{"formula": "fluorite-type cobalt disilicide", "case": "(001) biaxial strain, ε = -3%", "xc": "DFT-LDA", "V/N [Å3/atom]": 12.0, "observed": "unstrained CoSi2 (Fm-3m): volume 12.87 Å³/atom (diffraction)"}
{"formula": "hexagonal titanium carbide", "sg": "P6_3/mmc, No. 194", "xc": "DFT (PBE)", "V/N [Å3/atom]": 12.1, "observed": "TiC (Fm-3m): volume 10.13 Å³/atom (diffraction)"}